* Sr4SnAs4 (P-43n): HSE calculated band gap 1.43 eV
* ScTe2 (Pnma): HSE calculated band gap 0.89 eV
* La3AgSiSe7 (P63): HSE calculated band gap 2.32 eV
* Ba4PtO6 (R-3c): HSE calculated band gap 3.39 eV
* NaNdTiO4 (P4/nmm): HSE (remark: 4f levels left out) calculated band gap 4.30 eV
* YAgTe2 (P3m1): HSE calculated band gap 1.72 eV
* Mg4Cd12Te15Se (R3m): HSEsol calculated band gap 1.87 eV
* Sr3Zr2O7 (Ccce): HSE calculated band gap 5.44 eV
* orthorhombic antiperovskite Ca3GeO (Pnma): HSE calculated band gap 0.65 eV [observed: Ca3GeO (Imma): optical gap = 0.8 eV (from a Tauc plot for a direct gap, at room temperature, by diffuse reflectance, on a pressed powder)]
* Os3AlSi2 (P4/mmm): r²SCAN calculated band gap 0.00 eV
* NaP5 (Pnma): HSE calculated band gap 2.00 eV
* WSb7Te16F48 (P1): r²SCAN+rVV10 calculated band gap 0.00 eV
* Sr3Ga2N4 (Pnna): evGW0 calculated band gap 3.14 eV
* ordered Mg0.25Cd0.75O (P-43m): HSE calculated band gap 1.83 eV
* MgRh6SiAs3 (P-6m2): r²SCAN calculated band gap 0.00 eV
* high-temperature clinoenstatite (magnesium metasilicate) (C2/c): DD-r²SCANH calculated band gap 8.89 eV [observed: MgSiO3 (enstatite, Pbca): band gap = 8.8 eV (300 K, normal-incidence specular reflectance)]